Computed values

With PBEsol, we obtain for WC-type niobium(III) nitride in P6̄m2 ((0001) in-plane biaxial strain of +1%) a DOS near EF (about ±0.2 eV) of 0.126 states/eV per atom, a strain energy Es of 4.931 meV atom⁻¹ and a mean biaxial stress (tension positive) of 7.444 GPa.

With PBE, we obtain for Al2InN3 in Cmc21 a softest optical mode frequency at q = 0 (negative if unstable) of 126.0 cm^-1.

With PBE, we obtain for FeZr₂B₂ in P4/mbm (+2.4% [001]/[100] shear strain) a net magnetic moment μ of 0.06 μB/atom.

Calculations on Ga₃In₂P₂As₃ in Imm2 (pressurized to 2 GPa) with LDA yield an average volume per atom of 22.6 Å3/atom.

With PBE, we obtain for HgCaSb in P6̄2m a DOS near EF (about ±0.2 eV) of 0.354 states/eV per atom.

With PBE, we obtain for AgSb₂Au in Cmmm an average volume per atom of 23.8 Å3/atom.

Experimentally, GeBi2Te4 (alloy, R-3m) has a formation enthalpy of -114 kJ/mol (quantitative DTA). With r2SCAN+rVV10, we obtain for GeBi₂Te₄ in R3m an enthalpy of formation of -0.18 eV/atom.

Calculations on AlSi₂NbO₈ in I4̄m2 with RPBE (remark: doubtful: it includes the strain energy of another functional's geometry) yield an enthalpy of formation of -2.37 eV/atom.

With LDA, we obtain for MoWTe₄ in P6̄m2 (remark: without LO-TO splitting) a highest phonon wavenumber at q = 0 (without LO–TO splitting) of 295 cm^-1.

With PBE, we obtain for Mg3Be3Zn2S8 in C2/m (at 2 GPa) an average electron effective mass of 0.58 mₑ.

With PET-OMat-S (machine-learned potential), we obtain for Ti₃TaSi₄ in Pmmm (-1% [001] uniaxial strain) an average volume per atom of 15.0 Å3/atom.

With HSE06@PBE, we obtain for MgSnO₃ (magnesium metastannate) in R32 (+1.2% [112̄0] uniaxial strain) a calculated Eg^dir of 3.977 eV.

In experiments on unstrained CdTe (F-43m), the volume is 34.01 Å³/atom (diffraction). With PBE+D3(BJ), we obtain for cinnabar-type cadmium(II) telluride ((0001) in-plane biaxial strain of +0.75%) an average volume per atom of 30.6 Å3/atom.

Calculations on Cu₂MgO₃ in Cmc2₁ with MACE-MPA-0 (machine-learned potential) yield an enthalpy of formation of -1.25 eV/atom.

Calculations on B2NAs in P-3m1 with rev-vdW-DF2 yield an average volume per atom of 9.7 Å3/atom.

Calculations on an ultrathin sheet of In₂TeSe (+3% in-plane biaxial strain) with PBEsol yield an average nearest-neighbor distance ⟨dNN⟩ of 2.758 Å, a height difference Δz between the highest and lowest atoms of 5.306 Å, a shortest Te nearest-neighbour distance of 2.833 Å and a d_max from Te to its first coordination shell of 2.833 Å.